At the r2SCAN level, Zr7C2 (C2/m, #12) shows a formation energy of -0.41 eV per atom.
At the r²SCAN+U level, CaNiScO4 (P2_1/c, #14) (remark: the magnetic order is undecided) shows a maximum magnetic moment on an individual atom of 1.61 μ_B, a magnetisation μ0M of 0.00 T and an energy by which FM order is favored over the best competing order of 0.0 meV per magnetic atom.
At the r2SCAN level, LiCaSeI (P6_3mc, #186) shows a formation energy of -1.79 eV per atom.
According to r²SCAN+U, NiMoO4 (nickel molybdate) (I4_1md, #109) has a mass per unit volume of 5.62 g/cc.
According to r2SCAN, Sc2MoN3 (C222, #21) has a total magnetic moment per atom of 0.00 μB/atom.
At the r²SCAN+DMFT at 600 K with a fixed double counting, paramagnetic level, NbP2Se6 (P1, #1) (double counting: fixed, bands: r2scan, kelvin: 600) shows a largest persistent on-site moment along one axis in the paramagnetic DMFT solution of 0.88 μ_B and a maximum instantaneous local moment along a single axis (DMFT) of 1.72 μ_B.
At the r²SCAN+rVV10 level, HoMnPS (Cmc21) shows a volume per atom of 21.3 Å³ per atom.
According to r²SCAN+rVV10, W4Sb2Se11 (P1, #1) has a formation energy of -0.47 eV per atom.
At the r2SCAN level, SmTc3B2 (P6/mmm, #191) (remark: 4f moments left out) shows a total magnetic moment per atom of 0.00 μB/atom.
At the r2SCAN level, Sc4MoB4O3 (P-3m1, #164) shows a bulk elastic modulus of 213 GPa.
According to r2SCAN, CuGaO (P2_1/m, #11) has a volume per atom of 11.4 Å³ per atom.
According to r2SCAN, Ag2RhHfO5 (P21) has a formation energy of -1.52 eV per atom.
According to r2SCAN, LiMgH3 (11-23) (R3c, #161) has a specific surface energy of 0.64 J m-2.
According to r2SCAN, BaSr3Pt5 (Cmcm, #63) has a total magnetic moment per atom of 0.00 μB/atom.
In the lab, MgF2 (P42/mnm) shows a volume of 10.73 Å³/atom (diffraction). According to r²SCAN+rVV10, MgF2 (P-31m) (no spin) has a volume per atom of 10.6 Å³ per atom.
According to r²SCAN+U, Cu2FeF6 (P21/c) has a formation energy of -2.07 eV per atom.